Sc3Co6CdIn2 (C2/m) by PBEsol → heat of formation -0.17 eV atom⁻¹
Ti3VCN (No. 44) by MS-PBEl → electronic DOS in a window of about ±0.2 eV centered on the Fermi energy 0.524 states/eV per atom
SrBaPCl (No. 156) by PBEsol (remark: without LO-TO splitting) → highest optical phonon frequency at Γ 239 cm-1
β-gallium(III) oxide (No. 12), (100) biaxial strain, ε = -2.4% by PBEsol → cell volume per atom 10.4 A^3/atom [measured: unstrained Ga2O3 (C2/m): volume 10.44 Å³/atom (273 K, diffraction)]
AgAsO3 (No. 12) by mBJ → electron effective mass m* 0.39 m0
francium gallium oxide FrGaO2 (No. 122) by r²SCAN (remark: without LO-TO splitting) → highest optical phonon frequency at Γ 824 cm-1
Cs2Rb6Te3Se (No. 42) by r²SCAN → electron effective mass m* 0.33 m0
intermetallic PdAuMg (No. 107) by r²SCAN → electronic DOS in a window of about ±0.2 eV centered on the Fermi energy 0.316 states/eV per atom, mean Fermi velocity ⟨vF⟩ 8.536 10⁵ m/s, Drude ħω_p (rms average over x, y and z) 6.447 eV, intraband plasma frequency ωp (E ∥ ab) 6.046 eV, bare c-axis plasma frequency ωp,c 7.181 eV, bulk resistivity × MFP, directional mean 11.34 10⁻¹⁶ Ω m²
cadmium sulphide (CdS) (No. 160) by Stillinger-Weber (force field) → cell volume per atom 24.8 A^3/atom [measured: CdS (F-43m): volume 24.81 Å³/atom (diffraction)]
Ga2Se2Te (No. 12) by PET-OMAD-S (machine-learned potential) → cell volume per atom 23.9 A^3/atom [measured: Ga2Se2Te (I41md): volume 28.26 Å³/atom (diffraction)]
MgLi2SiSSe3 (No. 8) by SCAN+rVV10 → cell volume per atom 22.1 A^3/atom
BaLaNiO4 (I4mm) by MACE-MPA-0 (machine-learned potential) → cell volume per atom 14.4 A^3/atom